DFT results

monoclinic SnSSe in Cm, +2% uniaxial strain parallel to [010] | PBE+D3(BJ) | volume 24.2 Å³/atom
trigonal Mg8S3Se3Te2 in P3m1 | PET-OMat-S (machine-learned potential) | volume 27.1 Å³/atom
orthorhombic Cd2ZnSTe2 in Imm2, (001) plane strained biaxially by +2% | LDA | volume 27.7 Å³/atom
WZ indium phosphide | PBE | volume 26.4 Å³/atom; vs experiment: InP (F-43m): volume 25.41 Å³/atom (diffraction)
cubic niobium nitride in Fm-3m | PBEsol | volume 10.5 Å³/atom; vs experiment: volume 10.50 Å³/atom (diffraction)
tetragonal ordered Zr0.5Ti0.5O2 in I-4m2, (001) plane strained biaxially by -1% | PBE | volume 13.1 Å³/atom
trigonal Al2GaNP2 in P3m1, 3 GPa | PET-OMAD-S+D3(BJ) (machine-learned potential) | volume 16.3 Å³/atom
monoclinic MgReS4 in P2/m | PET-OMat-S (machine-learned potential) | volume 17.9 Å³/atom
BaAgTeF in P4/nmm | PBEsol | volume 23.8 Å³/atom
monoclinic CoNi3Si8 in C2/m, +2% uniaxial strain parallel to [010] | PET-OMat-S (machine-learned potential) | volume 13.2 Å³/atom
orthorhombic calcium titanate in Imma | MACE-MPA-0 (machine-learned potential) | volume 11.5 Å³/atom; vs experiment: CaTiO3 (Pnma): volume 11.18 Å³/atom (diffraction)
SrPbHfTiO6 in Pmmm | MACE-MPA-0 (machine-learned potential) | volume 13.3 Å³/atom